Simulation summary

ZnHgCdTe3 in I4mm, no. 107, under an applied pressure of 1 GPa by DFT-PBEsol => mean atomic volume 25 A^3/atom
CaIrO3-type aluminum(III) oxide, under an applied pressure of 6 GPa by DFT-PBEsol => mean atomic volume 8 A^3/atom; vs measured: Al2O3 (R-3c) at ambient pressure: volume 8.48 Å³/atom (diffraction)
CdAg2GeS2Se2 in Fmm2, no. 42 by DFT (r2SCAN) => mean atomic volume 25 A^3/atom
C6H6N4O2 in P-1, at 4 GPa by PET-OMat-S+D3(BJ) (machine-learned potential) => mean atomic volume 8 A^3/atom; vs measured: C6H6N4O2 (P-1) at ambient pressure: volume 9.31 Å³/atom (153 K, diffraction)
kotulskite (palladium monotelluride) by DFT (r2SCAN) => mean atomic volume 22 A^3/atom; vs measured: volume 21.17 Å³/atom (diffraction)
Rb3CrTe4 in I-43m, -0.5% biaxial strain in the (001) plane by DFT (r2SCAN) => mean atomic volume 42 A^3/atom
plumbous oxide (PbO) in Pmn2_1, no. 31 by r2SCAN+rVV10 => mean atomic volume 19 A^3/atom; vs measured: PbO (P4/nmm): volume 19.83 Å³/atom (295 K, diffraction)
plutonium monosilicide (PuSi) in Pnma, no. 62 by MACE-MPA-0 (machine-learned potential) => mean atomic volume 22 A^3/atom; vs measured: volume 21.85 Å³/atom (diffraction)
Pd8Pt4ScZr3 in I4/mmm, no. 139 by DFT (r2SCAN) => mean atomic volume 16 A^3/atom
AlNiMnNb in F-43m, no. 216 by hybrid DFT (HSE06) (remark: doubtful: a missing or small moment may come from starting with too little spin, or none) => mean atomic volume 13 A^3/atom
Mo17O47 in P2/m, no. 10 by DFT-PBEsol => mean atomic volume 13 A^3/atom
NiCo3 in P6_3/mmc, no. 194 by TPSS => mean atomic volume 10 A^3/atom
Li2HgSiS2Se2 in Fmm2 by DFT-PBEsol => mean atomic volume 22 A^3/atom
hexagonal yttrium sesquioxide in P-3m1, no. 164 by TM => mean atomic volume 14 A^3/atom; vs measured: Y2O3 (Ia-3): volume 14.90 Å³/atom (295 K, diffraction)
ordered Pb3CdTe0.5S0.5Se3 in I4mm, no. 107 by DFT-PBEsol => mean atomic volume 27 A^3/atom
rutile tungsten(IV) oxide in P4_2/mnm, no. 136, +0.5% (100) biaxial strain by DFT-PBEsol => mean atomic volume 11 A^3/atom; vs measured: unstrained WO2 (P21/c): volume 11.09 Å³/atom (diffraction)